Calculated properties

## CoAgCuAl (I-4m2), +2% biaxial strain in the (001) plane
PBEsol results
N(E) within ~0.4 eV of E$_F$: 0.868 states/eV per atom
max. atomic spin moment m$_s$: 1.013 μ_B
elastic strain energy: 2.923 meV/atom
avg. in-plane stress (+ = tension): 1.774 GPa

## Ga5InN4As2 (P3m1)
PBEsol results
N(E) within ~0.4 eV of E$_F$: 0.136 states/eV per atom

## WTi$_3$O$_8$ (#10)
PW91 results
remark: doubtful
N(E) within ~0.4 eV of E$_F$: 0.404 states/eV per atom

## Pd$_8$Pb$_3$Si (#187), cell parameters taken from Pd$_8$Ge$_3$Si
PBEsol results
N(E) within ~0.4 eV of E$_F$: 0.360 states/eV per atom

## ScNi$_6$AsP$_3$ (#187), ε_[0001] = +1.2%, uniaxial
WC results
N(E) within ~0.4 eV of E$_F$: 0.538 states/eV per atom
elastic strain energy: 1.036 meV/atom
uniaxial stress σ (positive in tension): 2.289 GPa

## NbRe$_3$S$_4$Se$_4$ (#6)
r²SCAN results
N(E) within ~0.4 eV of E$_F$: 0.195 states/eV per atom

## GaTaTe$_4$ (#10), cell parameters taken from GaVTe$_4$
LDA results
N(E) within ~0.4 eV of E$_F$: 0.457 states/eV per atom

## L10 CoPt (#123), antiferromagnetic order between adjacent (110) planes
PBE results
N(E) within ~0.4 eV of E$_F$: 2.058 states/eV per atom
max. atomic spin moment m$_s$: 1.424 μ_B
ΔE vs. the FM-initialized calculation: 284.4 meV per Co atom
expt.: CoPt (P4/mmm): ordered moment 1.7 μB (for Co, on a powder)

## Ru$_3$PtNi$_8$ (#12)
PBEsol results
N(E) within ~0.4 eV of E$_F$: 1.746 states/eV per atom

## ordered Hf$_{0.25}$Zr$_{0.75}$N (#164), ordered, space group P$\bar{3}$m1, 12% unlike pairs
WC results
N(E) within ~0.4 eV of E$_F$: 0.274 states/eV per atom

## antiperovskite Fe3GaN (Pm-3m), no spin
revPBE results
remark: doubtful: the average over energy may be far from the value at the Fermi level itself, and can even change the other way
N(E) within ~0.4 eV of E$_F$: 1.191 states/eV per atom

## VNb$_2$TaSe$_8$ (#65)
PBEsol results
N(E) within ~0.4 eV of E$_F$: 0.639 states/eV per atom
spin polarisation near the Fermi level: 14.10 %
max. atomic spin moment m$_s$: 1.247 μ_B

## Nb5ZrN6 (P-3m1)
LDA results
N(E) within ~0.4 eV of E$_F$: 0.458 states/eV per atom

## SrW$_6$O$_{18}$ (#191)
r²SCAN results
N(E) within ~0.4 eV of E$_F$: 0.168 states/eV per atom

## NbW$_3$Se$_8$ (#44), [001], [010] shear strain component = +4.5%
GFN1-xTB (tight binding) results
N(E) within ~0.4 eV of E$_F$: 0.358 states/eV per atom

## Ti$_6$AlSiC$_4$ (#187), ε_[1$\bar{1}$00] = +2%, uniaxial
PBE results
N(E) within ~0.4 eV of E$_F$: 0.324 states/eV per atom
elastic strain energy: 4.700 meV/atom
uniaxial stress σ (positive in tension): 6.183 GPa

## MnZn$_3$ (#123), -0.8% (001) biaxial strain
LDA results
N(E) within ~0.4 eV of E$_F$: 0.482 states/eV per atom
max. atomic spin moment m$_s$: 2.527 μ_B
expt.: unstrained MnZn3 (α): ordered moment 2.5 μB (for Mn, neutron diffraction)

## ZrPtSe$_4$ (#164)
PBE results
N(E) within ~0.4 eV of E$_F$: 0.178 states/eV per atom

## HfTaCN (#156), ordered, space group P3m1, 25% unlike pairs
revTPSS results
N(E) within ~0.4 eV of E$_F$: 0.603 states/eV per atom

## ordered Si$_{1.5}$Ge$_{0.5}$C (#25)
SCAN results
N(E) within ~0.4 eV of E$_F$: 0.127 states/eV per atom

## CuAu-I-type MnPd
LDA results
N(E) within ~0.4 eV of E$_F$: 0.556 states/eV per atom
max. atomic spin moment m$_s$: 3.549 μ_B
expt.: MnPd (CuAuI type, P4/mmm): ordered moment 4.4 μB (for Mn, 298 K, neutron diffraction)

## Nb6AlSiC4 (P-6m2)
PBEsol results
N(E) within ~0.4 eV of E$_F$: 0.371 states/eV per atom

## InAl$_5$N$_3$As$_3$ (#156), at 4 gigapascals
PBE results
N(E) within ~0.4 eV of E$_F$: 0.217 states/eV per atom

## Co$_3$Ni$_2$Si$_{10}$ (#71), -3% biaxial strain in (100), no Poisson relaxation
PBE results
remark: doubtful: the k-mesh, or the interpolation on it, may be too coarse
N(E) within ~0.4 eV of E$_F$: 0.200 states/eV per atom

## Mo3ReS8 (P-6m2), at 1.5 GPa
rev-vdW-DF2 results
N(E) within ~0.4 eV of E$_F$: 0.252 states/eV per atom

## Ir$_3$Ag$_2$Cu (#156), cell parameters taken from Co$_3$Ag$_2$Cu
WC results
N(E) within ~0.4 eV of E$_F$: 0.792 states/eV per atom

## tungsten titanium rhenium sulfide (WTi2ReS8) (Pmm2)
r²SCAN+D3(BJ) results
N(E) within ~0.4 eV of E$_F$: 0.358 states/eV per atom

## Ni9Ga3C (P4/mmm), +1.5% biaxial strain in the (001) plane, other dimensions held
PBE results
remark: doubtful: the average over energy may be far from the value at the Fermi level itself, and can even change the other way
N(E) within ~0.4 eV of E$_F$: 0.716 states/eV per atom

## Ag7In5 (Imm2), +2.4% uniaxial strain along [100], other dimensions held
PBEsol results
N(E) within ~0.4 eV of E$_F$: 0.269 states/eV per atom
uniaxial stress σ (positive in tension): 2.328 GPa

## Mn$_2$FeTe$_3$ (#155), -1.5% (0001) biaxial strain
PBE results
N(E) within ~0.4 eV of E$_F$: 1.012 states/eV per atom
spin polarisation near the Fermi level: -38.82 %
max. atomic spin moment m$_s$: 3.609 μ_B
elastic strain energy: 2.343 meV/atom
avg. in-plane stress (+ = tension): -1.204 GPa

## SbGa$_4$AlN$_6$ (#156)
PBE results
remark: doubtful
N(E) within ~0.4 eV of E$_F$: 0.217 states/eV per atom

## CuSn$_5$O$_6$ (#8), at 10 gigapascals
LDA results
N(E) within ~0.4 eV of E$_F$: 0.261 states/eV per atom